First-principles data

tetragonal CoPtGeSi in P4mm, no. 99 | PET-OMat-S (machine-learned potential) | volume: 13.9 Å³ per atom
SrCaMn2Bi4 in P4mm, -2.4% uniaxial strain along [100] | DFT (PBEsol) (remark: not the ground state; doubtful) | density of states within about 0.2 eV of the Fermi level: 0.644 states/eV per atom
orthorhombic SnCdSSe in Pmm2, no. 25 | DFT (PBE) (remark: doubtful) | mean electronic relative permittivity: 8.326 | long-wavelength refractive index (mean over directions): 2.886
Ba2O6RuSn in P4/mmm | DFT (r2SCAN) | density: 7.213 g/cm³ | mean distance to the nearest neighbour: 2.196 Å | lattice constant a: 5.784 Å | lattice constant c: 4.063 Å | mean distance from the Ru site to its 6 nearest neighbours: 2.024 Å
RuFeBr$_6$, atomically thin sheet, -1.6% in-plane biaxial strain | DFT (PBEsol) (remark: doubtful) | work function: 5.70 eV
4H-Ag in P6$_3$/mmc, no. 194 | DFT (PBEsol) | volume: 16.7 Å³ per atom [experimental value: volume 18.04 Å³/atom (diffraction)]
zinc-blende ZnSe in F$\bar{4}$3m, no. 216 | PBE+U | calculated band gap: 1.48 eV [experimental value: band gap 2.8 eV (bulk)]
WC-type MoN | optB88-vdW | calculated band gap: 0.00 eV [experimental value: MoN (P63mc): band gap 0 eV (a metal, no gap)]
monoclinic Mg$_2$VAlO$_5$ in Cc, no. 9 | PBE+U | volume: 10.9 Å³ per atom
ordered SnS$_{1.5}$Se$_{0.5}$, atomically thin sheet | DFT-LDA (remark: doubtful: the gap is so narrow that the bands may be inverted) | hole mass (harmonic mean over directions): 0.316 m_e
ordered In$_{0.5}$Ga$_{0.5}$Se, atomically thin sheet, +0.75% in-plane biaxial strain | DFT (PBEsol) | energy relative to the unstrained cell: 0.696 meV/atom | mean in-plane stress, positive in tension: 0.587 N/m
monoclinic Ga$_2$S$_3$ | DFT-LDA | lattice constant a: 10.93 Å | lattice constant b: 6.295 Å | lattice constant c: 6.937 Å | density: 3.826 g/cm³ | mean distance to the nearest neighbour: 2.232 Å | β of the conventional cell: 121.0 ° [experimental value: a = 11.117, b = 6.404, c = 7.03 Å (powder, X-ray diffraction, on the paper's own axes), density 3.65 g/cm³ (298 K)]
monoclinic Ge$_3$HfO$_8$ in P2/m, no. 10 | GW (G0W0@PBE) | calculated band gap: 3.39 eV
monoclinic InSc$_3$O$_6$ in Pm, no. 6, 2 GPa | PET-OMAD-S+D3(BJ) (machine-learned potential) | volume: 12.0 Å³ per atom
TiSb in F-43m | SCAN (remark: doubtful: it includes the strain energy of another functional's geometry) | energy of formation: 0.23 eV per atom [experimental value: TiSb (P63/mmc): formation enthalpy -126.6 kJ/mol (powder, 298 K, high-temperature direct synthesis calorimetry)]
trigonal ordered W$_{0.5}$Mo$_{0.5}$S$_{0.5}$Se$_{1.5}$ in P3m1, no. 156, +2% equibiaxial strain in (0001) | PBE+D3(BJ) | volume: 19.8 Å³ per atom
trigonal GaAl$_2$B$_3$N$_6$ in P3m1, no. 156 | WC | calculated band gap: 3.46 eV
monoclinic Ga$_6$AsSb$_5$ in Cm, no. 8 | DFT (r2SCAN) | volume: 27.8 Å³ per atom
orthorhombic EuAuCd in Pnma, no. 62 | PBE+U | calculated gap between filled and empty bands at the mesh's k-points, which can be wider than the band gap (0 if under 0.1 eV): 0.00 eV
rhombohedral BiAlO$_3$ in R3m, no. 160, +3% equibiaxial strain in (0001) | DFT (r2SCAN) | volume: 11.8 Å³ per atom
cubic Pb$_4$C$_3$Ge in P$\bar{4}$3m, no. 215 | DFT-LDA (remark: without LO-TO splitting) | top optical phonon: 472 cm⁻¹
orthorhombic NaNbO$_3$ in Amm2, no. 38 | WC | mean electron mass: 0.47 electron masses
cubic LiRh$_2$As in Fm$\bar{3}$m, no. 225, 12 GPa | DFT (r2SCAN) | volume: 12.2 Å³ per atom
SnSi5C4Ge2 in P3m1, +1.2% uniaxial strain along [1-100] | DFT (PBE) | volume: 14.7 Å³ per atom
MgNi2O3 in P-3m1 | DFT (PBEsol) | lowest optical phonon at the zone centre (negative if imaginary): 162.1 cm⁻¹
B2 TiPt | SevenNet-0 (machine-learned potential) (remark: without LO-TO splitting) | top optical phonon: 80 cm⁻¹
orthorhombic Ge$_5$Si in Imm2, no. 44, +1% equibiaxial strain in (001) | Tersoff (force field) | lowest optical phonon at the zone centre (negative if imaginary): 132.4 cm⁻¹
Hf2SnSiO8 in I-4m2, +4.5% biaxial strain in the (100) plane | PBE0@PBE | calculated smallest direct gap: 5.383 eV
hexagonal ScN in P6$_3$/mmc, no. 194, input structure in space group P$\bar{3}$m1 | DFT (PBE) | density: 4.224 g/cm³ | mean distance to the nearest neighbour: 2.265 Å | lattice constant a: 3.134 Å | lattice constant c: 5.451 Å | shortest distance from Sc to another atom: 2.265 Å [experimental value: ScN (NaCl type, Fm-3m): density 4.34 g/cm³ (298 K)]
Ta3VO10 in Pm, +0.8% biaxial strain in the (001) plane | DFT (PBEsol) | lattice constant a: 3.910 Å | lattice constant b: 3.821 Å
orthorhombic ordered Sn$_{0.125}$Si$_{0.375}$Ge$_{0.5}$ in I2$_1$2$_1$2$_1$, no. 24 | MACE-MPA-0 (machine-learned potential) | energy of formation: 0.06 eV per atom
tetragonal ThNi$_2$Ge$_2$ in I4/mmm, no. 139 | LAK (remark: doubtful: it includes the strain energy of another functional's geometry) | energy of formation: -0.64 eV per atom